How well do first-principles methods describe CaU(PO4)2 (Pnma)?

Volume: calculated: r2SCAN+U 12.48 Å³/atom | expt.: 12.39 Å³/atom (diffraction)